First-principles data

hexagonal Sc3YN2 (P63/mmc, no. 194) (biaxially strained by -2.4% in the (0001) plane) was studied in DFT-PBEsol, where its volume equals 15.7 Å³/atom. trigonal TiSnPtSe6 (P312, no. 149) was studied in rev-vdW-DF2, where its volume equals 23.9 Å³/atom. MgBe3Se4 (P-43m) (-1.5% biaxial strain in the (001) plane) was studied in DFT-r2SCAN, where its volume equals 19.1 Å³/atom. Within MACE-MPA-0 (machine-learned potential), WN (P63mc) (started as P63mc) (remark: doubtful) is found to have a volume of 9.9 Å³/atom. In experiments on WN (P-6m2), the volume is 10.23 Å³/atom (diffraction). monoclinic ScInGaAlAs4 (Pm, no. 6) was studied in DFT-PBEsol, where its volume equals 25.4 Å³/atom. Within DFT-HSE06, MgZn3Hg2Te6 (C2) (-1.6% biaxial strain in the (001) plane) is found to have a volume of 31.3 Å³/atom. Within TM, trigonal Ga2AlN2As (P3m1, no. 156) (remark: doubtful: the cell isn't fully relaxed) is found to have a volume of 14.2 Å³/atom. Within optB88-vdW, tetragonal CsKSe (P4/nmm, no. 129) is found to have a volume of 39.0 Å³/atom. trigonal BaRhTeO6 (P312, no. 149) was studied in DFT-PBEsol, where its volume equals 15.1 Å³/atom. Within DFT-HSE06, ThCr2Si2-type BaPd2As2 (P = 1.5 GPa) is found to have a volume of 20.5 Å³/atom. Within DFT-HSE06, Pd7Al (Fm-3m) is found to have a volume of 14.7 Å³/atom. Within DFT-HSE06, tetragonal USn (I41/amd, no. 141) (remark: doubtful: it relaxed to a cell whose proportions differ from the given one's by over 8%) is found to have a volume of 28.2 Å³/atom. rhombohedral NaLaIn2Cl6 (R3, no. 146) was studied in AM05, where its volume equals 32.7 Å³/atom. rhombohedral Hg2Zn5S4Se3 (R3m, no. 160) was studied in Stillinger-Weber (force field), where its volume equals 22.5 Å³/atom. hexagonal MgZrTe2 (P63/mmc, no. 194) (P = 0.5 GPa) was studied in DFT-HSE06, where its volume equals 24.7 Å³/atom. orthorhombic Al2GaP2As (Imm2, no. 44) was studied in DFT-r2SCAN, where its volume equals 21.2 Å³/atom. tetragonal SrRhIrGe2 (I-4m2, no. 119) was studied in vdW-DF-cx, where its volume equals 18.9 Å³/atom. 27H-SiC (uniaxial strain ε = +0.5% along [11-20]) was studied in DFT-PBEsol, where its volume equals 10.4 Å³/atom. Measurements on unstrained SiC (24-layer polytype, R3m) find a volume of 10.37 Å³/atom (diffraction). Within DFT-PBEsol, tetragonal W2CoPt9 (P4/mmm, no. 123) is found to have a volume of 14.8 Å³/atom. orthorhombic Sc2TiN3 (Cmmm, no. 65) was studied in DFT-HSE06, where its volume equals 10.5 Å³/atom. cubic Ni7Mg (Fm-3m, no. 225) (biaxially strained by +0.5% in the (001) plane) was studied in DFT-PBEsol, where its volume equals 10.9 Å³/atom. Within PET-OMat-S (machine-learned potential), hexagonal UIr3B2 (P6/mmm, no. 191) is found to have a volume of 13.6 Å³/atom. In the lab, UIr3B2 (P6/mmm) shows a volume of 13.24 Å³/atom (diffraction). trigonal Pb3Nb2ZrO9 (P-3m1, no. 164) was studied in DFT-PBEsol, where its volume equals 13.5 Å³/atom. trigonal WNb2S4Se2 (P3m1, no. 156) was studied in r²SCAN+D3(BJ), where its volume equals 20.3 Å³/atom.